Calculated properties

Compound; Space group; System; measured; Functional; Bulk modulus K [GPa]
tetragonal ordered Sc0.5In0.5N; P-4m2; -; -; PBEsol; 141
rhombohedral Ge2TaTi; R-3m; -; -; PET-OMAD-S (machine-learned potential); 132
zinc blende InP; F-43m; +1% strain applied along the [111] axis; unstrained InP (zincblende, F-43m): bulk modulus = 71.1 GPa (300 K, derived from measured elastic constants, ultrasonic wave velocity); PBEsol; 65
thortveitite (O7Sc2Si2); C2/m; -; -; PBEsol; 167
chalcopyrite CuTe2Tl; -; -; -; PBEsol; 46
cubic Ru4Sc3Zr; Im-3m; -; -; PET-OMAD-S (machine-learned potential); 151
Al3PAs2; I-4m2; -; -; PET-OMat-S (machine-learned potential); 72
zinc blende SeZn; F-43m; -; bulk modulus = 62 GPa (zincblende, ultrasonic); PBEsol; 66
rock salt CaO; Fm-3m; -; bulk modulus = 112.5 GPa (rock salt, single crystal, 298 K, adiabatic, ultrasonic pulse); PBEsol; 116
B2 CuSc; Pm-3m; -; -; PBEsol; 101
trigonal CHfN2Zr2; P-3m1; -; -; PBEsol; 257
rock-salt SrO; Fm-3m; -; bulk modulus = 91 GPa (powder, high-pressure X-ray diffraction); PBEsol; 94
CsCl-type LuZn; -; -; -; PBEsol; 75
cubic ordered Cs0.25Rb0.75F; Pm-3m; -; -; PET-OMAD-S (machine-learned potential); 27
tetragonal AlBN2; P-4m2; [001], [100] shear strain component = +3%; -; PBEsol; 268
cubic C; Fd-3m; -; bulk modulus = 443 GPa (diamond, 298 K); PBE; 433